{"formula": "Cs2Ti2O5", "sg": "C2/m", "xc": "r²SCAN+D3(BJ)", "static dielectric constant": 10.9}
{"formula": "Zr6Ta3Ir2Rh", "sg": "Cmmm", "case": "+1.5% biaxial strain in the (100) plane", "xc": "DFT-PBEsol", "unit-cell parameter a [Å]": 4.580, "lattice parameter b [Å]": 14.16, "lattice constant c [Å]": 6.922, "density ρ [g/cm^3]": 11.67, "⟨dNN⟩ [Å]": 2.841, "shortest bond length from Ta to its first coordination sphere [Å]": 2.931}
{"formula": "YScGe", "sg": "P4/nmm", "xc": "DFT-PBEsol", "E_f [eV atom⁻¹]": -0.78}
{"formula": "beta-InSe", "case": "+0.5% uniaxial strain along [11-20]", "measured": "unstrained InSe (P63/mmc): band gap = 1.34 eV (single crystal, 17 K, optical absorption edge)", "xc": "HSE06+D3", "theoretical energy gap [eV]": 1.23}
{"formula": "TaGa", "sg": "Cmmm", "xc": "DFT (LDA)", "remark": "doubtful", "DOS within ~0.2 eV of EF [states/eV per atom]": 0.358}
{"formula": "ordered Sc2Hf0.5Ti0.5In3", "sg": "I4/mmm", "xc": "DFT-r2SCAN", "remark": "doubtful: two programs disagree under PBEsol", "magnetic moment [μB per atom]": 0.28}
{"formula": "SnSi5C6", "sg": "Pmm2", "xc": "DFT-PBEsol", "incompressibility [GPa]": 204}
{"formula": "SrIn2Ag3", "sg": "P6/mmm", "xc": "WC", "DOS within ~0.2 eV of EF [states/eV per atom]": 0.454}